Calculated properties

BeHgCdTe3 [P3m1] (-1.5% [1-100] uniaxial strain) was studied in DFT-PBE, where its unit-cell edge length a equals 4.411 Å, its lattice parameter c equals 11.07 Å, its mass per unit volume equals 6.211 g/cc, its average distance from each atom to its closest neighbor equals 2.648 Å, its shortest Te nearest-neighbour distance equals 2.424 Å and its longest center-to-vertex distance in the Te coordination polyhedron equals 2.835 Å.

Within DFT-PBEsol, ordered Si0.5Ge0.5 [P6_3/mmc] is found to have a volume per atom of 17.8 Å^3/atom.

Within DFT (LDA), Cu2Pt [C2/m] (biaxially strained by +3% in the (001) plane) is found to have an electronic density of states near the Fermi level (within about 0.2 eV) of 0.406 states/eV per atom, an E_strained − E_unstrained of 20.31 meV atom⁻¹ and a mean in-plane stress σ∥ (positive = tensile) of 8.597 GPa.

Within PET-OMAD-S (machine-learned potential), Sn2Si5Ge7 [Imm2] (Imm2 order with 43% unlike pairs) is found to have a total energy minus that of the Imm2 configuration in which 29% of pairs are unlike of 1.679 meV atom⁻¹.

Within DFT-PBE, ordered HgS0.5Se0.5 [R-3m] is found to have a mass per unit volume of 9.218 g/cc, an average distance from each atom to its closest neighbor of 2.829 Å, a unit-cell edge length a of 4.019 Å, a lattice parameter c of 19.79 Å and an avg. NN distance at the Hg site (6 neighbors) of 2.847 Å.

Within PET-OMat-S (machine-learned potential), MnPbCa2O6 [I4/m] is found to have a lowest zone-center optical phonon frequency (negative if imaginary) of -164.8 cm-1.

Within MACE-MPA-0 (machine-learned potential), TiTeO4 [Cmmm] is found to have a volume per atom of 12.6 Å^3/atom.

ordered Cd0.4Hg0.2Zn0.4S [Cm] (-0.5% [010] uniaxial strain) was studied in DFT-PBE, where its volume per atom equals 23.6 Å^3/atom.

In2Au3 [C2/m] was studied in r2SCAN+rVV10, where its theoretical band gap Eg equals 0.00 eV.

AlGaO3 [R3] was studied in DFT-PBEsol, where its theoretical band gap Eg equals 3.96 eV. In the lab, AlGaO3 (alloy, R-3c) shows a band gap of 6.45 eV (film, XPS energy-loss onset).

Within DFT (r2SCAN), TaHfVS6 [P3m1] is found to have an electronic density of states near the Fermi level (within about 0.2 eV) of 0.323 states/eV per atom, a spin polarisation in the vicinity of the Fermi level of 49.64 % and a largest atomic spin magnetic moment of 1.294 μB.

Within DFT-PBE, Na4PbCTe [R3m] is found to have a volume per atom of 33.0 Å^3/atom.

Within DFT-PBEsol, ordered Mg0.25Cd0.25Zn0.5S [P3m1] is found to have a unit-cell edge length a of 3.911 Å, a lattice parameter c of 12.92 Å, a mass per unit volume of 3.841 g/cc, an average distance from each atom to its closest neighbor of 2.374 Å, a shortest S nearest-neighbour distance of 2.318 Å and a longest center-to-vertex distance in the S coordination polyhedron of 2.513 Å.

Within LAK, β-quartz germanium oxide (remark: doubtful: it includes the strain energy of another functional's geometry) is found to have a heat of formation of -1.71 eV per atom. When GeO2 (phase not stated) is measured, the formation enthalpy is -1.904 eV/atom (298 K).

NiCO3 [R-3c] was studied in PBE+U (remark: not the ground state), where its largest atomic spin magnetic moment equals 1.774 μB. Measurements on it find an ordered moment of 1.9 μB (for Ni, at 4.5 K, by neutron diffraction, on a powder).

Within DFT-PBEsol, Co2NiSe4 [Fd-3m] (biaxially strained by -2% in the (001) plane) is found to have a volume per atom of 16.0 Å^3/atom.

ordered In0.5GaAl0.5O3 [Cm] (biaxially strained by -0.8% in the (001) plane) was studied in PBE+D4, where its average electron effective mass equals 0.23 m_e.

Within revPBE, Sn4C3Ge [P3m1] is found to have an electronic density of states near the Fermi level (within about 0.2 eV) of 0.232 states/eV per atom.

ordered PbZr0.5Ti0.5O3 [Pmm2] (+1% [001] uniaxial strain) was studied in DFT-PBE (remark: doubtful), where its orientationally averaged effective hole mass (harmonic average) equals 0.577 m_e.

Within RPBE, Fe2CuAuAs2 [P-4m2] is found to have a theoretical band gap Eg of 0.00 eV.

Within SCAN, CeTe [Fm-3m] (remark: doubtful: the cell isn't fully relaxed) is found to have a volume per atom of 31.6 Å^3/atom. Measurements on it find a volume of 31.95 Å³/atom (diffraction).

A freestanding sheet of ReSSe was studied in DFT-PBE, where its work function φ equals 4.20 eV.

Within rigid-ion Morse (force field), zinc metasilicate [Imm2] is found to have a lowest zone-center optical phonon frequency (negative if imaginary) of -25.73 cm-1.

Within DFT-PBEsol, RhLaSi3 [I4mm] (shear strain of +1.2% between the [100] and [001] directions) is found to have an average distance from each atom to its closest neighbor of 2.516 Å, a shortest Rh nearest-neighbour distance of 2.365 Å and a longest center-to-vertex distance in the Rh coordination polyhedron of 2.372 Å.

Cs3SbAsBr9 [P3m1] (at the lattice parameters of Cs3SbAsI9) was studied in DFT-PBE, where its average distance from each atom to its closest neighbor equals 2.964 Å and its d_avg (Br site to first-shell neighbours) equals 2.828 Å.

Ni7Pd2Fe2Mn [Pmm2] (+0.8% [010] uniaxial strain) was studied in DFT-PBE, where its unit-cell edge length a equals 3.612 Å, its unit-cell edge length b equals 3.683 Å, its lattice parameter c equals 10.90 Å, its mass per unit volume equals 9.047 g/cc, its average distance from each atom to its closest neighbor equals 2.532 Å and its shortest Fe nearest-neighbour distance equals 2.465 Å.

Within DFT-PBE, CsCl-type RuTi (remark: without LO-TO splitting) is found to have a top zone-centre optical mode of 220 cm-1.

VTaN2 [Pmm2] was studied in DFT-PBE, where its heat of formation equals -1.09 eV per atom.

Within PBE0@PBE, a freestanding sheet of tungsten(IV) oxide is found to have a theoretical minimum direct band gap of 3.394 eV.

Cr6Cs2O13 [C2/m] was studied in PBE+U, where its magnetization M equals 0.57 μB per atom.

Within DFT-PBEsol, NbTa6C7 [R-3m] is found to have a volume per atom of 11.0 Å^3/atom.

Within MACE-MPA-0 (machine-learned potential), AlNb6SiC4 [P-6m2] is found to have a heat of formation of -0.57 eV per atom.